DFT results

Experiment gives ZrTe2 (P-3m1) a formation enthalpy of -294.1 kJ/mol (powder, 298.15 K, fluorine combustion calorimetry).
Q: What does SevenNet-0 (machine-learned potential) give for zirconium ditelluride [P-3m1] (remark: doubtful: it includes the strain energy of another functional's geometry)?
A: The E_form is -0.89 eV/atom.

Task: estimate the SevenNet-l3i5 (machine-learned potential) result for Nb2WMo3 [Cmm2].
Answer: E_form -0.08 eV/atom

Q: What does DFT-PBE give for cobalt mononitride [F-43m] (uniaxial strain ∥ [111]: -3.6%) (remark: without LO-TO splitting)?
A: The ω_max(Γ) is 639 cm^-1.

Task: estimate the WC result for a sheet of germanium(IV) sulfide (-1.5% in-plane uniaxial strain perpendicular to the shortest lattice vector).
Answer: CBM depth below vacuum 4.06 eV

Task: estimate the DFT-r2SCAN result for BaPbSn2O6 [P4/mmm] (uniaxial ε_[001] = +1%, ε_⊥ = 0).
Answer: energy difference ΔE with respect to the unstrained lattice 1.050 meV per atom and uniaxial stress (+ tensile, − compressive) 2.862 GPa

Q: What does PET-OMat-S (machine-learned potential) give for Ta4VN5 [P-6m2]?
A: The B_0 is 331 GPa.

Task: estimate the rSCAN result for lithium indium oxide [I41/amd] (at 20 GPa) (remark: doubtful).
Answer: hole eff. mass (directional harmonic avg.) 0.728 m₀

Q: What does DFT (LDA) give for ScGaAl2O6 [R3] (+3.6% biaxial strain in (10-10), no Poisson relaxation)?
A: The effective mass of electrons is 0.41 m₀.

Q: What does PET-OMat-S (machine-learned potential) give for SnSi6C7 [R3m] (at 8 GPa)?
A: The atomic volume is 10.8 Å^3/atom.

Task: estimate the DFT-PBEsol result for Ti2Nb2CoRu3 [Fmmm] (-1.5% biaxial strain in the (100) plane) (remark: doubtful).
Answer: d_max from Nb to its first coordination shell 2.661 Å and (100) out-of-plane strain 2.277 %

Q: What does DFT-r2SCAN give for lithium orthoniobate [Pnma]?
A: The calculated smallest valence-to-conduction band gap at the same k-point is 5.896 eV.

Task: estimate the DFT-PBEsol result for Sr2WTeO8 [I-4] (remark: doubtful).
Answer: hole eff. mass (directional harmonic avg.) 3.116 m₀

Q: What does GW (G0W0 from PBE) give for Al4PAs3 [Pmm2] ((001) biaxial strain, ε = +2%)?
A: The calculated smallest valence-to-conduction band gap at the same k-point is 1.825 eV.

As measured, MoAl12 (Im-3) has a = 7.582 Å (cubic) and a density of 3.28 g/cm³ (pycnometric).
Q: What does DFT-PBEsol give for MoAl12 [Im-3]?
A: The unit cell dimension a is 7.536 Å, the ρ_calc is 3.257 g/cm³, the average distance from each atom to its closest neighbor is 2.713 Å, the distance from aluminum to the closest atom in its first coordination shell is 2.713 Å and the d_max from Al to its first coordination shell is 2.884 Å.

Q: What does rev-vdW-DF2 give for chromium sulfur bromide [Pmmn] (at 4 GPa)?
A: The atomic volume is 19.8 Å^3/atom.

Task: estimate the MEAM (force field) result for L12 Fe3Pt (uniaxial strain ∥ [001]: +2%).
Answer: energy difference ΔE with respect to the unstrained lattice 1.335 meV per atom and uniaxial stress (+ tensile, − compressive) 1.784 GPa

Task: estimate the DFT-PBE result for SnZnTe2 [Cm].
Answer: average DOS within approximately ±0.2 eV of the Fermi level 0.224 states/eV per atom, average Fermi velocity 6.921 10⁵ m/s, Voigt–Reuss–Hill shear modulus 15.54 GPa, isotropic Young's modulus in the Voigt–Reuss–Hill (VRH) scheme 40.51 GPa, ν_H 0.304 and polycrystalline P-wave velocity 3.001 km/s

Experimentally, unstrained MnTe (Fm-3m) has a volume of 26.73 Å³/atom (diffraction).
Task: estimate the AM05 result for manganese(II) telluride [P63/mmc] ((0001) biaxial strain, ε = +2%).
Answer: atomic volume 21.9 Å^3/atom

Task: estimate the DFT-PBEsol result for Mn2HgSn [Pmmm] (remark: not the ground state; doubtful: it includes the strain energy of another functional's geometry).
Answer: E_form 0.30 eV/atom

Task: estimate the DFT-r2SCAN result for BaSrHf2O6 [P4/mmm].
Answer: atomic volume 14.1 Å^3/atom

Task: estimate the DFT-PBEsol result for Ca2SbH [P-6m2] (at 6 GPa).
Answer: calculated bandgap energy 1.28 eV

Task: estimate the HSE06@PBE result for HZO [P-4m2].
Answer: calculated smallest valence-to-conduction band gap at the same k-point 6.403 eV

Q: What does r²SCAN+rVV10 give for Pt2GeSi [Pmn21] (remark: doubtful: it includes the strain energy of another functional's geometry)?
A: The E_form is -0.58 eV/atom.

Q: What does DFT-PBE give for Cr4CN3 [Pm-3m] (remark: not the ground state)?
A: The magnetization M is 1.00 μB/atom.

Task: estimate the DFT-PBE result for HfZr3O8 [Pmm2] ((001) biaxial strain, ε = +2%).
Answer: atomic volume 11.9 Å^3/atom

Q: What does DFT (LDA) give for Sn3GeO4 [Cm]?
A: The hole eff. mass (directional harmonic avg.) is 0.832 m₀.

Task: estimate the DFT-r2SCAN result for HfWN2 [P-6m2] ((10-10) biaxial strain, ε = -1%).
Answer: average DOS within approximately ±0.2 eV of the Fermi level 0.127 states/eV per atom, energy difference ΔE with respect to the unstrained lattice 4.788 meV per atom and average in-plane stress (tensile positive) -7.084 GPa

Task: estimate the DFT-PBE result for AuAg2In2 [Aea2] (remark: doubtful: it includes the strain energy of another functional's geometry).
Answer: E_form 0.08 eV/atom

Q: What does DFT-r2SCAN give for a sheet of TiGePTe2 (-2% biaxial strain in its plane) (remark: doubtful)?
A: The work function Φ is 4.81 eV.

Q: What does rev-vdW-DF2 give for WMoSe4 [P-6m2]?
A: The atomic volume is 20.6 Å^3/atom.

Task: estimate the RPBE result for InGaAlP3 [P3m1].
Answer: atomic volume 23.2 Å^3/atom

Q: What does PBE+D3(BJ) give for NbPCl [P-6m2] (at 1.5 GPa)?
A: The ΔV/V_0 is -2.642 %.